Calculated properties

Ta2AlC MAX phase (P63/mmc)
functional: vdW-DF3-opt2
remark: the same as without the splitting, since it is a metal in vdW-DF3-opt2
highest Γ-point phonon frequency including LO-TO splitting: 668 cm⁻¹

monoclinic perovskite BiMnO₃ (C2/c)
functional: r2SCAN+U, with PBEsol+U's ε∞
static ε_r: 41.5
experimental value: static permittivity 30 (monoclinic perovskite, ceramic, dielectric spectroscopy with THz and IR spectra)

HgO₄S (Pmn2₁)
functional: r2SCAN+D3
volume: 12.7 Å³/atom
experimental value: volume 12.65 Å³/atom (diffraction)

scheelite-type GeO₄Zr
functional: B3LYP
volume: 10.7 Å³/atom
experimental value: volume 10.41 Å³/atom (diffraction)

ErPdSb (F-43m)
functional: rev-vdW-DF2
K_0: 97 GPa

AlHO₂ (Pmn2₁)
functional: DFT (r2SCAN)
calculated min. direct gap: 6.91 eV

BaCuFSe (P4/nmm)
functional: DFT-PBE
calculated min. direct gap: 1.43 eV
experimental value: band gap 3.0 eV (298 K, bulk sample, undoped)

fcc Ni
functional: DFT (r2SCAN)
c66: 149 GPa

rocksalt ILi
functional: DFT-PBE
volume: 27.3 Å³/atom
experimental value: volume 27.00 Å³/atom (diffraction)

KCu4AsS4 (P21)
functional: BEEF-vdW
volume: 20.7 Å³/atom
experimental value: volume 19.65 Å³/atom (293 K, diffraction)

AlC₃Ta₄ MAX phase
functional: optB88-vdW
modulus of elasticity in shear (isotropic): 145 GPa
aggregate Young's modulus: 362 GPa
polycrystalline Poisson's ratio ν: 0.247
c11: 450 GPa
c12: 134 GPa
c13: 142 GPa
experimental value: shear modulus 132 GPa (β, 413 MAX phase), Young's modulus 324 GPa, Poisson's ratio 0.23 (β)

α-P₄S₃
functional: DFT-PBE
E_f: -0.17 eV/atom
experimental value: formation enthalpy -37 kcal/mol (298 K)

L10 HgPt
functional: PBE+D3
E_f: -0.01 eV/atom

B2 PdAl (Pm-3m)
functional: r2SCANh
E_f: -0.97 eV/atom
experimental value: PdAl (phase not stated): formation enthalpy -185 kJ/mol

rocksalt BrNa (Fm3̄m)
functional: AM05
remark: without LO-TO splitting
ω_max(Γ): 122 cm⁻¹
experimental value: BrNa (Fm-3m): highest zone-centre phonon 135 cm⁻¹ (film, far-infrared transmission)

tetragonal CsAuI3 perovskite (I4/mmm)
functional: HSEsol
cell length a: 8.212 Å
lattice parameter c: 12.066 Å
experimental value: a = 8.284, c = 12.092 Å (tetragonal distorted perovskite, powder X-ray diffraction)